Calculated properties

Compound & Symmetry & Functional & V/N [A^3/atom] & measured \\
\hline
Ti7Fe16AlSi8 & Fm-3m & r²SCAN & 11.2 & - \\
half-Heusler NiVSb & - & r²SCAN & 16.8 & - \\
InCl & Cmcm & r²SCAN & 29.5 & InCl (P213): volume = 29.56 Å³/atom (diffraction) \\
IrMgLi2Si & R3m & r²SCAN & 14.2 & - \\
Cl2O & I41/amd & vdW-DF3-opt2 & 20.3 & - \\
lithium niobate-type TiMgO3 & - & r2SCAN+rVV10 & 10.1 & TiMgO3 (R-3): volume = 10.25 Å³/atom (diffraction) \\
Y2PtAg & Fm-3m & r²SCAN & 22.2 & - \\
Ni3Si7P10 & Cm & r²SCAN & 17.2 & - \\